Calculated properties

r2SCAN+rVV10 run on O8Si7Sr24W (Pm, No. 6) finished: volume = 25.7 Å³ per atom
PBE0 run on EuLu6ZrMo12O48 (P1) finished: volume = 20.4 Å³ per atom
r²SCAN run on As2KLiSi (Fddd, No. 70) finished: volume = 24.2 Å³ per atom
r²SCAN run on AlAs2Tl (I-42d, No. 122) finished: volume = 26.3 Å³ per atom
r²SCAN run on SmMnSb2 (P4/nmm) finished: volume = 25.0 Å³ per atom
r²SCAN run on C4Sr3Te (C2/m, No. 12) finished: volume = 23.6 Å³ per atom
r²SCAN run on Ni23W12 (Pmm2, No. 25), nonmagnetic calculation finished: volume = 12.3 Å³ per atom
revTPSS run on BIr14Zn14 (P3, No. 143) finished: volume = 13.5 Å³ per atom
r²SCAN run on GaTaNb4O12 (Cmmm) finished: volume = 11.5 Å³ per atom
r2SCAN+U run on O25Sc11V4 (P1, No. 1) finished: volume = 11.0 Å³ per atom
r²SCAN run on CHfMg2N4Ti2 (R-3m, No. 166) finished: volume = 10.4 Å³ per atom
r2SCAN+U+rVV10 run on CoHPO3·H2O (Pmn21, No. 31) finished: volume = 10.8 Å³ per atom [expt.: CoPH3O4 (Pca21): volume = 10.02 Å³/atom (diffraction)]